r²SCAN+rVV10 gives a sheet of InGa2Se2S in Cm (1 layer) (remark: doubtful: it includes the strain energy of another functional's geometry) a ΔE_f of -0.64 eV atom⁻¹. r²SCAN+D3(BJ) gives α-AuSe in C2/m a lattice parameter a of 12.21 angstrom, a b-axis lattice constant of 3.727 angstrom and a c-axis lattice parameter of 8.455 angstrom. PBEsol predicts that Nb_Ta in a sheet of TaWS4 (on 1 of 6 sublattice sites) has a lattice parameter a of 3.232 angstrom, a b-axis lattice constant of 5.613 angstrom, a thickness d from the bottommost to the topmost atom of 3.124 angstrom, an avg. dopant–NN distance (6 neighbors) of 2.447 angstrom and a change in the in-plane area per atom of 0.025 %. PBEsol+D3(BJ) gives C_N (site 6 of 8) in Zn4Si3GeN8 in P1 (on 1 of 16 sublattice sites) a calculated widest gap in the density of states around E_F of 2.436 eV and a calculated electronic gap between occupied and empty levels of 0.440 eV. PET-OMAD-S (machine-learned potential) predicts that Ga2NAs in P3m1 has a ΔE_f of -0.11 eV atom⁻¹. PBE+D3(BJ) gives Br_Se (site 7 of 7) in W3MoSSe7 in P3m1 (on 1 of 28 sublattice sites) a lattice parameter a of 3.261 angstrom, a c-axis lattice parameter of 25.42 angstrom, an avg. dopant–NN distance (3 neighbors) of 2.617 angstrom and an atomic volume change ΔΩ/Ω_0 of -0.032 %. MEAM (force field) predicts that CoCu4 in C2/m has a compression modulus of 157 GPa. PBE gives a (100) film of HfO2 (~7 Å thick, outermost O replaced by S) a workfunction of 4.13 eV. As measured, ScAg (Pm-3m) has a formation enthalpy of -52.5 kJ/mol. PBEsol predicts that CsCl-type ScAg has a ΔE_f of -0.31 eV atom⁻¹. HSE06 gives CaMgTe2 in P3m1 a calculated band gap E_g of 3.12 eV. MACE-MPA-0 (machine-learned potential) predicts that ZrTaCN in P3m1 has a compression modulus of 282 GPa. PBEsol gives CdSnSb2 in P3m1 a second-order elastic constant C13 of 25.04 GPa, a second-order elastic constant C33 of 69.66 GPa, a second-order elastic constant C44 of 10.42 GPa, a ν_VRH of 0.379, a polycrystalline longitudinal elastic wave velocity v_l of 3.127 km s⁻¹ and a transverse sound velocity v_t of the polycrystalline aggregate of 1.381 km s⁻¹. PBEsol gives a (110) film of Ta (~9 Å thick, outermost Ta replaced by Nb) a calculated band gap E_g of 0.00 eV. r²SCAN gives Al2ZrO5 in Cmcm a θ_D^el of 639.8 K. PBEsol gives Au_Se^{0} in RbAuSe in Cmcm (24-atom simulation cell, +1.6% equibiaxial strain parallel to (100)) a mean radial displacement of the defect's first coordination shell (positive outward) of -0.203 angstrom and a largest displacement magnitude among host-lattice atoms of 0.409 angstrom. PET-MAD-S 1.6 (machine-learned potential) gives the (001) surface of HfWO4 in P21 (15.6 Å film) an E_surf of 2.31 J m⁻². Experimentally, the (110) surface of InP (F-43m) has a surface energy of 0.86 J/m² (single crystal, (110) face, indentation bend fracture). PBE gives the (110) surface plane of ZB InP (slab thickness = 8.3 Å) (remark: doubtful: it includes the strain energy of another functional's geometry) an E_surf of 0.61 J m⁻². PBEsol predicts that N substituting for O (site 2 of 2) in SrTiO3 in P4/mmm (under +1.5% of biaxial strain in the (001) plane, 1 in 18) has a lattice parameter a of 3.954 angstrom, a c-axis lattice parameter of 3.878 angstrom, an avg. dopant–NN distance (2 neighbors) of 1.941 angstrom and an atomic volume change ΔΩ/Ω_0 of 0.582 %. PET-OMAD-S (machine-learned potential) gives the (100) surface of TiPdSi2 in Pmn21 (7.8 Å film) an E_surf of 1.41 J m⁻². HSE06@PBE gives Zr3Ge3N8 in R-3m a calculated widest gap in the density of states around E_F of 2.404 eV and a calculated electronic gap between occupied and empty levels of 2.404 eV. r²SCAN+D4 predicts that spinel ZnIn2O4 in Fd-3m has a CBM effective mass of 0.22 mₑ. PET-MAD-S 1.6+D3(BJ) (machine-learned potential) gives P_Ga^{0} in Ga2Al3P5 in Imm2 (relative to the pure elements, supercell of 30 atoms) an E_form of 2.48 eV. Experimentally, Ni (Fm-3m) has a = 3.52 Å and a density of 8.9 g/cm³ (fibre). PBEsol gives Ni in Fm-3m a lattice parameter a of 3.466 angstrom, a ρ_calc of 9.359 g/cm3, a mean distance to the closest neighbouring atom of 2.451 angstrom and a smallest interatomic separation of 2.451 angstrom. PBE predicts that a (11-20) film of MoC (~7 Å thick, outermost C replaced by P) has a workfunction of 4.49 eV. When ZnIn2Se4 (I-42m) is measured, the band gap is 1.82 eV (film, 293 K, optical absorption). PBE predicts that the (101) surface of defect stannite ZnIn2Se4 in I-42m (15.7 Å film) has a calculated E_g (direct) of 0.885 eV. HSE06@PBE gives a sheet of In3Se2S a calculated band gap E_g of 2.15 eV. PBEsol gives the (010) surface plane of HfZrO4 in Pc (slab thickness = 5.0 Å) an E_surf of 1.70 J m⁻². As measured, GaP (F-43m) has a bulk modulus of 89 GPa (cubic). PET-MAD-S 1.6 (machine-learned potential) predicts that cubic GaP has a compression modulus of 78 GPa. PET-OMat-S (machine-learned potential) predicts that the (11-20) surface plane of wurtzite CdTe (slab thickness = 11.5 Å) has an E_surf of 0.16 J m⁻². LAK gives Nb_Ta in a sheet of TaIrTe4 (doped with 25% niobium) an ionization energy of 4.45 eV. r²SCAN gives the (0001) surface plane of dhcp Co (slab thickness = 13.9 Å) a magnetic moment per atom of 1.78 μB/atom. PBEsol predicts that the (110) surface plane of L10 MnGa (slab thickness = 15.1 Å) has a mean distance to the closest neighbouring atom of 2.590 angstrom, a height difference between the highest and lowest nuclei in the film of 13.63 angstrom and a smallest interatomic separation of 2.553 angstrom.